Calculated properties

formula & space group & case & measured & functional & remark & result \\
\hline
CuInSiO4 & I2_12_12_1 & at 3 GPa & - & rev-vdW-DF2 & - & D(E) averaged from about 0.4 eV below to about 0.4 eV above E_F 0.386 states/eV per atom \\
AlBSb2 & R3m & biaxially strained by +2.25% in the (0001) plane & - & SCAN & doubtful: the average over energy may be far from the value at the Fermi level itself, and can even change the other way & D(E) averaged from about 0.2 eV below to about 0.2 eV above E_F 0.029 states/eV per atom \\
TaSn2S4Se2 & P-3m1 & - & - & optB88-vdW & doubtful: it includes the strain energy of another functional's geometry & E_f -0.65 eV atom⁻¹ \\
Mo3P & I-42m & biaxially strained by -2.4% in the (001) plane & unstrained Mo3P (I-42m): volume 14.46 Å³/atom (173 K, diffraction) & r²SCAN & - & cell volume per atom 14.1 Å3/atom \\
MgPb & P6_3/mmc & at the lattice parameters of PtPb & - & GGA-PBEsol & - & mean nearest-neighbour distance 2.786 Å; average distance from the Mg site to its 8 nearest neighbors 2.811 Å \\
WMo5N6 & C2/m & uniaxial [010] strain of +2%, laterally clamped & - & GGA-PBEsol & - & mean nearest-neighbour distance 2.162 Å; shortest W–X distance (X in the first shell) 2.156 Å; distance from tungsten to the furthest atom in its first coordination sphere 2.163 Å \\
TiV3O6 & R3m & - & - & PBEsol+U & - & net magnetic moment μ 0.30 Bohr magnetons per atom \\
RuNiAl2 & P4/mmm & +2% biaxial strain in the (001) plane & - & GGA-PBE & - & D(E) averaged from about 0.2 eV below to about 0.2 eV above E_F 0.354 states/eV per atom; mean Fermi speed 5.250 10⁵ m/s; total energy per atom referenced to zero strain 9.525 meV atom⁻¹; average in-plane stress (σ_xx + σ_yy)/2 (tensile > 0) 6.142 GPa \\
Sr2ZrTiO6 & Amm2 & - & - & MACE-MPA-0 (machine-learned potential) & without LO-TO splitting & top zone-centre optical mode 770 cm-1 \\
anti-NiAs-type NbN & - & - & - & GGA-PBEsol & doubtful: it includes the strain energy of another functional's geometry & total energy with respect to the WC structure type 12.93 meV atom⁻¹ \\
CuAgBr2 & R3m & - & - & GLLB-SC & - & calculated lowest direct bandgap 2.028 eV \\
Ca2Mg4PBi3 & Cm & - & - & GGA-PBE & - & orientationally averaged effective hole mass (harmonic average) 0.140 m₀ \\